DFT results

r2SCAN+DMFT at 600 K with a fixed double counting, paramagnetic, from the conductivity under 0.5 eV run on Fe5Ga3Ge2 in No. 123, double counting: fixed, bands: r2scan, kelvin: 600, wavelength: 5000 finished: ħω_p (DMFT, σ(ω) integrated from 0 to 0.5 eV) = 4.01 eV
r2SCAN+rVV10 run on NiVTe2 in Pmna finished: max. atomic moment = 1.72 μ_B, saturation magnetic polarisation J_s = 0.00 T, Fermi-level spin polarization magnitude = 0.00 %, energy of the lowest non-ferromagnetic order relative to the ferromagnetic state = -48 meV per magnetic atom
r2SCAN meta-GGA run on Cu2ZnSiSe2S2 (210) surface in No. 5 finished: γ_surf = 0.5 J/m^2
r2SCAN meta-GGA run on Fe2CoB2 (131) surface in No. 65 finished: vacuum work function = 4.4 eV
HSE06 hybrid DFT run on K2LiVO4 in No. 12 finished: calculated energy band gap = 5.7 eV
r2SCAN meta-GGA run on TaRuP in No. 62 finished: formation energy per atom = -0.8 eV per atom
r2SCAN meta-GGA run on Tb2Rh4Ga3 in No. 64 finished: resistivity ρ at 300 K = 52 μΩ-cm
r2SCAN meta-GGA run on LuZrGe4 in Amm2, (001) surface finished: γ_surf = 1.6 J/m^2
PBEsol+U, for one domain at 0 K run on NiRhTeO6 in No. 102 finished: unsigned longitudinal piezoelectric modulus d in the c direction = 0.9 pC/N
r2SCAN meta-GGA run on GaOF in No. 92 finished: calculated minimum direct band gap = 3.79 eV
r2SCAN meta-GGA run on strontianite (strontium carbonate) in No. 62 finished: calculated density = 3.80 g cm⁻³, decomposition energy (negative if stable) = -455 meV atom⁻¹, energy of cohesion = 6.05 eV per atom [expt.: density 3.736 g/cm³]
r2SCAN+rVV10 run on B19 MgCd finished: V/N = 20 A^3/atom [expt.: volume 21.31 Å³/atom (diffraction)]
HSE06 hybrid DFT run on LiLa2SbO6 in No. 14 finished: lattice thermal conductivity κ_a at 300 K (Boltzmann transport, HSE06 hybrid functional) = 2.37 W/mK, lattice contribution to the thermal conductivity along b at 300 K (Boltzmann transport, HSE06 hybrid functional) = 1.78 W/mK, lattice part of the thermal conductivity parallel to c at 300 K (Boltzmann transport theory, HSE06 hybrid DFT) = 2.34 W/mK, phonon MFP at 50% of cumulative κ_L at 300 K from the HSE06 Boltzmann transport equation = 21.7 nm, Tr(κ_L)/3 of the isotope-pure crystal at 300 K from the phonon Boltzmann equation with HSE06 = 2.22 W/mK, fraction of the scattering of heat-carrying phonons arising from four-phonon (4ph) processes in an HSE06 Boltzmann transport calculation at 300 K = 10.2 %
r2SCAN meta-GGA run on anatase titanium(IV) oxide finished: static ε_r = 47 [expt.: static permittivity 31 (anatase, average over directions)]
r2SCAN+U run on MgMo2O4 in Fd-3m finished: phonon mean free path at 50% cumulative lattice thermal conductivity at 300 K (BTE, r2SCAN+U) = 166.7 nm, four-phonon contribution to the total scattering rate of heat-carrying phonons at 300 K (BTE, r2SCAN+U) = 19.5 %, r2SCAN+U isotope effect P = κ_pure/κ_nat − 1 on the lattice thermal conductivity at 300 K = 8.2 %
HSE06 with spin-orbit coupling where it matters, at 300 K run on InNbO4 in P2/c finished: electron density-of-states effective mass (HSE06) = 2.48 m0